[HSE06 hybrid DFT] Pb5Se2Te3 (C2/m), Li substituting for Pb (next to 6 Se), 1 in 15: calculated width of the largest electronic gap close to EF = 1.134 eV, calculated electronic gap between occupied and empty levels = 0.000 eV
[AM05] Ti2CoCu (Fm-3m): density of states N(E) averaged over approximately EF ± 0.4 eV = 1.222 states/eV per atom
[DFT (PBEsol)] Ga4Te2SeS, neutral Ga vacancy (site 5 of 8) in a sheet, simulation box of 32 atoms (remark: doubtful): IP = 5.32 eV
[SevenNet-0 (machine-learned potential)] HfSbTe (Immm) (remark: doubtful: it relaxed to a cell whose proportions differ from the given one's by over 8%): formation energy per atom = -0.65 eV/atom
[r2SCAN meta-GGA] CaIn2PbBr6 (R3, No. 146), neutral Br antisite on the In site (site 2 of 2), simulation box of 30 atoms: avg. 1NN radial relaxation around the defect (+ outward, − inward) = -0.043 Å, largest atomic shift in the host crystal = 0.673 Å
[PET-MAD-S 1.6 (machine-learned potential)] Tl16AlGa (C2/m, No. 12): highest Gamma-point phonon wavenumber of the calculated cell = 107.3 cm⁻¹, ΔH_mix relative to Tl8Al (I4/mmm) and Tl8Ga (I4/mmm) = 0.392 meV/atom
[r2SCAN meta-GGA] Mo3B2 (P4/mbm, No. 127), substitutional Nb on the Mo site (12-fold site), 1/18 substitution: density of states N(E) averaged over approximately EF ± 0.4 eV = 0.487 states/eV per atom
[HSE06 hybrid DFT] TaW2Mo2 (R-3m), (0001) surface, 13.7 Å film: work function = 4.09 eV
[MACE-MPA-0 (machine-learned potential)] PtAuAgZn (P4mm, No. 99), substitutional Fe on the Pt site, 1/8 substitution: substitutional energy = 1.16 eV
[r2SCAN meta-GGA] Ta2O5 (Cmmm, No. 65), substitutional Pd on the Ta site, 8.33% Pd substitution: cell parameter a = 3.850 Å, lattice constant b = 12.97 Å, cell parameter along the c axis = 3.851 Å, average nearest-neighbor distance at the 6-coordinate dopant site = 1.966 Å, ΔV/V (per-atom volumes) = -0.355 %
[optB88-vdW] Zr2Pt2AlBi (I-42d, No. 122) (remark: doubtful): reciprocal of the direction-averaged inverse hole effective mass = 1.496 m₀
[r2SCAN meta-GGA] In4AlN2As3 (Cm, No. 8), substitutional Cd on the In site (next to 4 As), 1/12 substitution: density of states N(E) averaged over approximately EF ± 0.4 eV = 0.129 states/eV per atom
[r2SCAN meta-GGA] Ca2SF2(11-20) slab (P-3m1, No. 164), 9.7 Å thick film: IP = 4.77 eV
[vdW-DF3-opt1] Ba2PdGe (R3m), (11-20) surface, 6.7 Å film: calculated Eg = 0.00 eV
[HSE06 hybrid DFT] CoZnSn, (100) film, about 10 Å thick (on the ordered crystal's own axes), with Mn for the outermost Co (remark: doubtful: the cells may be in different spin or electronic states, so their differences needn't come from the stated change): work function = 4.43 eV
[r2SCAN meta-GGA] VMo4(001) slab (C2/m, No. 12), 5.3 Å thick film: work function = 3.77 eV
[HISS] HfTi4Te10 (P-3m1, No. 164), neutral Ti antisite on the Te site (site 4 of 5), simulation box of 45 atoms: density of states N(E) averaged over approximately EF ± 0.4 eV = 0.377 states/eV per atom
[DFT (PBEsol)] Ir3Sn7 (Im-3m, No. 229), substitutional Ni on the Ir site, 1/12 substitution: substitutional energy = 0.93 eV
[r2SCAN+rVV10] hexagonal Fe3Sn, substitutional Si on the Sn site, 25% Si substitution: density of states N(E) averaged over approximately EF ± 0.4 eV = 0.548 states/eV per atom, spin polarisation near the Fermi level = -30.57 %, net spin magnetisation per cell = 30.85 μB, maximum spin magnetic moment on a single atom = 2.733 μB
[SG4] WPd5Cu4(110) slab (P4/mmm, No. 123), 7.9 Å thick film: density of states N(E) averaged over approximately EF ± 0.2 eV = 0.776 states/eV per atom
[r2SCAN meta-GGA] ZrNbMo (Imma, No. 74), neutral Mo antisite on the Zr site, simulation box of 36 atoms: avg. 1NN radial relaxation around the defect (+ outward, − inward) = -0.029 Å, largest atomic shift in the host crystal = 0.040 Å
[DFT (PBEsol)] SnGeSe4 (P-42c): formation energy per atom = -0.24 eV/atom
[r2SCAN meta-GGA] eulytite (Bi4Si3O12), substitutional Rh on the Si site, 1/6 substitution: cell parameter a = 10.36 Å, average nearest-neighbor distance at the 4-coordinate dopant site = 1.888 Å, ΔV/V (per-atom volumes) = 1.483 %
[r2SCAN meta-GGA] VHfTaC3 (P3m1, No. 156), neutral Hf vacancy (site 1 of 2), pure-element reservoirs, 48-atom supercell: defect formation enthalpy ΔHf = 6.10 eV
[N12] La2Sc2Ge2N(100) slab (I4/mmm, No. 139), 10.9 Å thick film: density of states N(E) averaged over approximately EF ± 0.2 eV = 0.824 states/eV per atom
[HSE06 hybrid DFT] Ir5GaAl4 (P4/mmm, No. 123), neutral Ir vacancy (site 1 of 3), pure-element reservoirs, 40-atom supercell (remark: doubtful: it includes the strain energy of another functional's geometry): defect formation enthalpy ΔHf = 1.74 eV
[r2SCAN+rVV10] MgPtIn4 (I4/mcm, No. 140), substitutional Ni on the Pt site, 1/4 substitution: density of states N(E) averaged over approximately EF ± 0.4 eV = 0.368 states/eV per atom
[rVV10] black P (Cmce, No. 64): calculated Eg = 0.00 eV [expt.: band gap = 0.33 eV (black phosphorus (orthorhombic), 4.4 K, scanning tunneling spectroscopy)]
[r2SCAN meta-GGA] Ta2CoSi2 (Immm, No. 71): cell parameter a = 3.583 Å, lattice constant b = 4.996 Å, cell parameter along the c axis = 7.720 Å, theoretical density = 11.46 g cm⁻³, average distance from each atom to its closest neighbor = 2.395 Å, average distance from Ta to its 15 nearest neighbors = 2.893 Å
[AM05] Au2Cu2Sn3Bi (P3m1, No. 156), neutral interstitial C, pure-element reservoirs, 32-atom supercell (remark: doubtful: it includes the strain energy of another functional's geometry): defect formation enthalpy ΔHf = 3.86 eV
[r2SCAN meta-GGA] Cu5Al2 (R-3m), (10-11) surface, 11.5 Å film (remark: doubtful: the cells may differ in a second way, such as a distortion that only some of them made, so their differences needn't come from the stated change): surface energy per unit area = 1.26 J m⁻²
[r2SCAN meta-GGA] Sr6Au9Ag3Al10Cd2 (P1), middle pair: density of states N(E) averaged over approximately EF ± 0.4 eV = 0.446 states/eV per atom, energy of the pair relative to the two isolated defects = 0.106 eV